First-principles data

| compound | space group | measured | method | G [GPa] | modulus of elasticity [GPa] |
|---|---|---|---|---|---|
| Co$_3$GeSi$_2$ | No. 4 | - | r2SCAN | 113 | 289 |
| Sc$_2$HfTiIr$_4$ | No. 71 | - | r2SCAN | 88 | 230 |
| Sc2Th2CN3 | R-3m | - | r2SCAN | 95 | 240 |
| CsPt$_{50}$ | No. 87 | - | r2SCAN | 45 | 128 |
| Be$_2$SnGeAs$_4$ | No. 17 | - | r2SCAN+rVV10 | 51 | 125 |
| Cs$_5$Y$_6$CuSe$_{12}$ | No. 150 | - | r2SCAN+rVV10 | 18 | 46 |
| pyrochlore Y$_2$Mn$_2$O$_7$ | - | - | r2SCAN | 121 | 306 |
| Ti$_{19}$Ge$_4$N$_{16}$ | No. 166 | - | r2SCAN | 147 | 365 |
| α-Rh$_2$O$_3$ | - | - | r2SCAN+rVV10 | 112 | 294 |
| Mg7Zn5O12 | P4/mmm | - | r2SCAN | 107 | 268 |
| CsBaSr$_2$Ge$_4$ | No. 59 | - | r2SCAN | 18 | 44 |
| K$_3$Co$_2$TaN$_4$ | No. 2 | - | PBEsol | 16 | 43 |
| CsTi$_3$Bi$_4$Se | No. 191 | - | r2SCAN+rVV10 | 17 | 42 |
| Cu19As2 | P-3 | - | r2SCAN | 46 | 125 |
| Cu$_2$BeGeSe$_4$ | No. 121 | - | r2SCAN | 35 | 90 |
| NaCa12Sn4SbTe18 | Cm | - | r2SCAN | 24 | 58 |
| CaY$_2$Ir$_2$GeSi$_2$ | No. 63 | - | r2SCAN | 70 | 171 |
| Pb2GeO6 | Pbcn | - | r2SCAN | 72 | 188 |
| LiSr$_2$BiSe | No. 11 | - | r2SCAN | 24 | 59 |
| TiIn31P32 | P-43m | - | r2SCAN+rVV10 | 31 | 81 |
| Sc4B2N3 | P-3m1 | - | r2SCAN | 173 | 406 |
| coesite (SiO2) | C2/c | shear modulus = 61.6 GPa (coesite, 298 K, isotropic aggregate), Young's modulus = 157.06 GPa (coesite, 298 K, isotropic aggregate average from single-crystal elastic constants) | r2SCAN+rVV10 | 62 | 156 |
| Mn$_4$ScN$_5$ | No. 156 | - | r2SCAN | 67 | 178 |
| PbS | No. 2 | PbS (Fm-3m): shear modulus = 31.9 GPa (295 K, Voigt-Reuss-Hill average of measured elastic constants); PbS (rock salt, Fm-3m): Young's modulus = 70.2 GPa (ultrasonic sound velocity) | r2SCAN+rVV10 | 13 | 35 |
| SrC2-II | C2/c | - | r2SCAN | 16 | 43 |
| CdB$_4$O$_7$ | No. 31 | - | r2SCAN | 105 | 249 |
| Na7Be8MnSiO4(AsO4)7 | C2 | - | r2SCAN | 42 | 106 |
| O-form P$_2$O$_5$ | - | P2O5 (amorphous): shear modulus = 12.1 GPa, Young's modulus = 31.3 GPa (293 K) | r2SCAN | 25 | 63 |
| NbOsIrZn | No. 216 | - | r2SCAN | 120 | 312 |
| WMoSe$_2$S$_2$ | No. 51 | - | r2SCAN+rVV10 | 38 | 92 |
| TiTa$_4$C$_5$ | No. 166 | - | r2SCAN | 228 | 552 |
| VRe$_4$B$_3$ | No. 140 | - | r2SCAN | 115 | 313 |